DFT results

Within MACE-MPA-0 (machine-learned potential), HfCdCu₂O₄ (C2/m, #12) (+1% biaxial strain in the (001) plane) is found to have a volume of 14.9 Å³ per atom.
HgMgH₃F (Amm2, #38) (at 4 GPa) was studied in PBE, where its volume equals 11.5 Å³ per atom.
Within MACE-MPA-0 (machine-learned potential), Al₆CoRh₃Ru₂ (Pmmm, #47) (-3% uniaxial strain along [001]) is found to have a total energy per atom referenced to zero strain of 11.61 meV atom⁻¹ and a tension-positive uniaxial stress of -9.261 GPa.
W2MoO9 (Cmmm) (at 5 GPa) was studied in PBE, where its volume equals 14.9 Å³ per atom.
Within SCAN, SnTiBa₂O₆ (P4/mmm, #123) (-1.2% uniaxial strain along [001]) is found to have a CBM effective mass of 0.39 m₀.
RuO2 (P42/mnm) (at 3 GPa) was studied in WC (remark: without LO-TO splitting), where its top zone-centre optical mode equals 742 cm^-1. Measurements on RuO2 (rutile, P42/mnm) at ambient pressure find a highest zone-centre phonon of 716 cm⁻¹ (single crystal, B2g, highest of Raman-active modes only, Raman scattering).
Within HSE06@PBE, B1 lithium chloride (+2.4% biaxial strain in the (110) plane) is found to have a calculated minimum direct band gap of 7.543 eV. Experimentally, unstrained LiCl (rock salt, Fm-3m) has a band gap of 9.4 eV (mostly low-temperature values).
Mn₂LuCsO₆ (P6̄m2, #187) (at 6 GPa) was studied in PBE, where its relative volume change equals -6.208 %.
niobium monoarsenide (I4₁md, #109) (+3% uniaxial strain along [100], other dimensions held) was studied in PET-OMat-S+D3(BJ) (machine-learned potential) (remark: without LO-TO splitting), where its top zone-centre optical mode equals 271 cm^-1. Measurements on unstrained NbAs (non-centrosymmetric body-centred tetragonal (NbAs type), I41md) find a highest zone-centre phonon of 268.2 cm⁻¹ (single crystal, 300 K, polarized micro-Raman).
B2 nickel monoaluminide was studied in MEAM (force field), where its G_VRH equals 72.36 GPa, its Hill-averaged Young's modulus equals 188.5 GPa, its E − E(CuPt-type) equals -315.9 meV atom⁻¹, its ν (Hill average) equals 0.302, its polycrystalline P-wave velocity equals 6.537 km s⁻¹ and its aggregate shear-wave velocity V_S equals 3.480 km s⁻¹. When it is measured, the shear modulus is 70 GPa (single crystal, aggregate average of measured single-crystal constants), the Young's modulus is 188 GPa and the Poisson's ratio is 0.313 (polycrystal, 295 K).
Within MACE-MPA-0 (machine-learned potential), CuPt-ordered GaAlAs2 (R3m) (-4.5% uniaxial strain along [0001], other dimensions held) is found to have a total energy per atom referenced to zero strain of 21.49 meV atom⁻¹ and a tension-positive uniaxial stress of -6.638 GPa.
Bi₅Pb (P6̄2m, #189) was studied in PBE (remark: doubtful), where its DOS within ~0.2 eV of E_F equals 0.560 states/eV per atom.
Within r2SCAN, ordered NiGe₀.₆₂₅Si₀.₃₇₅ (Pm, #6) (+1.5% shear strain between [100] and [010]) is found to have a DOS within ~0.4 eV of E_F of 0.291 states/eV per atom.
Within r2SCAN, ordered GaTe₀.₅S₀.₅ (R3̄m, #166) is found to have a formation energy from the elements of -0.27 eV atom⁻¹.
Cu₃TeS₃Cl (R3m, #160) (+1% biaxial strain in the (11-20) plane) was studied in PW91, where its calculated VBM–CBM gap equals 0.66 eV.
rock-salt germanium(II) selenide was studied in r2SCAN+rVV10, where its G_VRH equals 49.41 GPa, its Hill-averaged Young's modulus equals 118.6 GPa, its elastic tensor component C11 equals 184.0 GPa, its elastic tensor component C12 equals 6.82 GPa, its elastic tensor component C44 equals 32.73 GPa and its ν (Hill average) equals 0.200.
Within HSE06@PBE, ordered Si₂.₅Ge₀.₅C₂ (I4̄, #82) (-0.5% biaxial strain in the (001) plane) is found to have a calculated minimum direct band gap of 1.738 eV.
Within r2SCAN, Ce₂S₂Te (P3̄m1, #164) is found to have a magnetic moment per atom of 0.40 μB per atom.
Within PBE, rock-salt CaS (Fm-3m) (-1% uniaxial strain along [001]) is found to have a lowest zone-center optical phonon frequency (negative if imaginary) of 211.6 cm^-1, an orientationally averaged electronic relative permittivity ε_r,∞ of 5.005, a long-wavelength index of refraction (isotropic average) of 2.237 and an optical birefringence (extraordinary minus ordinary) of 0.004.
Within GFN1-xTB (tight binding), ordered Ge₀.₀₆₂₅Si₀.₉₃₇₅ (Amm2, #38) (-0.8% biaxial strain in the (010) plane) is found to have a total energy per atom referenced to zero strain of 1.528 meV atom⁻¹ and a mean in-plane stress σ_∥ (positive = tensile) of -1.375 GPa.
Within PET-OMAD-S (machine-learned potential), Hf2TiC3 (P-3m1) (-0.75% biaxial strain in the (0001) plane) is found to have a volume of 11.4 Å³ per atom.
Within PBE, Li5Cl4Br (R-3m) is found to have a volume of 18.0 Å³ per atom.
SnHfO₄ (P4̄m2, #115) was studied in MACE-MPA-0 (machine-learned potential), where its volume equals 11.5 Å³ per atom.
monostrontium ruthenate (I4/mcm, #140) (+1.5% uniaxial strain along [100]) was studied in PBEsol, where its volume equals 12.0 Å³ per atom. In experiments on unstrained SrRuO3 (Pnma), the volume is 12.08 Å³/atom (diffraction).